1. lithium aluminum disulfide (space group R3m), (11-20)-oriented surface, film 7.6 angstroms in thickness: DFT (PBE) ionization potential (IP) 6.10 eV
2. LaY2NbO7 (space group Cmcm): DFT (PBE) density ρ 5.681 g/cm³, avg. NN distance r_NN 2.108 Å, a-axis length 10.69 Å, b lattice parameter 7.479 Å, c 7.631 Å, mean separation ⟨d⟩ between lanthanum and its 4 closest neighbors 2.434 Å
3. Al2GaP2As (space group P3m1): r2SCAN meta-GGA volume 21.2 Å^3/atom
4. sodium cuprate(III) (space group C2/m), (010)-oriented surface, film 4.2 angstroms in thickness: r2SCAN meta-GGA E_vac − E_CBM 4.70 eV
5. ordered InTe0.5Se0.5 (space group P1): PBE0@PBE calculated widest DOS gap near the Fermi level E_F 1.524 eV, calculated energy of the lowest unoccupied state relative to the highest occupied state 1.524 eV
6. PdNiGeSi (space group Pmn21), (100) surface, 5.0 Å film: DFT (PBE) D(E) averaged from about 0.2 eV below to about 0.2 eV above E_F 0.368 states/eV per atom
7. A15 Ti3Sb, P_Sb defect, doped with 25% phosphorus: DFT-LDA D(E) averaged from about 0.4 eV below to about 0.4 eV above E_F 1.286 states/eV per atom
8. GeSiN2O (space group P21): HSE06 hybrid DFT calculated band-gap energy 5.24 eV
9. NiCuO4 (space group Imma): DFT (PBE) (remark: doubtful: it includes the strain energy of another functional's geometry) formation enthalpy -0.37 eV per atom
10. NaHFCl (space group R3m), (11-20)-oriented surface, film 6.1 angstroms in thickness: PBE0@PBE ionization potential (IP) 8.28 eV
11. RhCuF8 (space group Imm2), (100) surface, 9.3 Å film: DFT (PBEsol) (remark: doubtful: it includes the strain energy of another functional's geometry) E_surf 0.95 J/m^2
12. KLi4NbO5 (space group P-1), neutral Li_Nb defect, supercell of 44 atoms: HSE06 hybrid DFT calculated widest DOS gap near the Fermi level E_F 2.654 eV, calculated energy of the lowest unoccupied state relative to the highest occupied state 1.334 eV, net μ_spin per cell 4 μ_B, max. atomic spin moment m_s 0.760 μ_B
13. Cu2InScO4 (space group P-3m1), (11-20)-oriented surface, film 8.3 angstroms in thickness: DFT (PBE) E_vac − E_CBM 3.97 eV
14. Si2CGe (space group P3m1), (11-20)-oriented surface, film 3.5 angstroms in thickness: DFT-LDA (remark: doubtful: it includes the strain energy of another functional's geometry) E_surf 0.63 J/m^2
15. double perovskite Sr2CaTeO6, N_O defect (site 3 of 3), doped with 4.17% nitrogen: DFT (PBEsol) net μ_spin per cell 1 μ_B, max. atomic spin moment m_s 0.510 μ_B
16. Li2TaNbO6 (space group R-3), (11-20) surface, 7.7 Å film: HSE06@PBE (remark: doubtful: the cells may differ in a second way, such as a distortion that only some of them made, so their differences needn't come from the stated change) calculated band-gap energy 4.72 eV
17. cuprite dicopper oxide, (111)-oriented surface, film 9.8 angstroms in thickness: HSEsol E_vac − E_CBM 3.88 eV [experiment: Cu2O (cuprite, Pn-3m): electron affinity 3.3 eV (approximate)]
18. Co2ZrSi2 (space group I4/mmm): vdW-DF2 D(E) averaged from about 0.2 eV below to about 0.2 eV above E_F 0.496 states/eV per atom
19. gallium monophosphide, slab model of the (0001) surface, ~13 Å thick, outermost Ga replaced by In: revPBE calculated band-gap energy 0.00 eV
20. iron palladium (space group R-3m): PET-OMat-S (machine-learned potential) shear modulus (VRH average) 62.03 GPa, modulus of elasticity (Hill average) 164.6 GPa, C11 241.2 GPa, C12 122.0 GPa, C13 97.70 GPa, C33 311.4 GPa
21. beta-indium(II) selenide, atomically thin sheet, 3-layer-thick film: DFT-LDA calculated direct gap E_g,dir 0.885 eV [experiment: bulk InSe (P63/mmc): band gap 1.34 eV (12 K, photoluminescence)]
22. rock-salt LaTe (space group Fm-3m): r2SCAN meta-GGA a-axis length 6.488 Å, density ρ 6.480 g/cm³, avg. NN distance r_NN 3.244 Å, min. internuclear distance 3.244 Å [experiment: a = 6.41 Å (rock-salt), density 6.68 g/cm³ (cubic, theoretical density)]
23. Ga4Al2N5P (space group P3m1), Sn_Al defect (next to 4 N), sublattice concentration 1/8: r²SCAN+rVV10 D(E) averaged from about 0.4 eV below to about 0.4 eV above E_F 0.063 states/eV per atom
24. dibarium nitride (space group R-3m), neutral V_Ba defect, supercell of 36 atoms: DFT (PBE) D(E) averaged from about 0.4 eV below to about 0.4 eV above E_F 0.465 states/eV per atom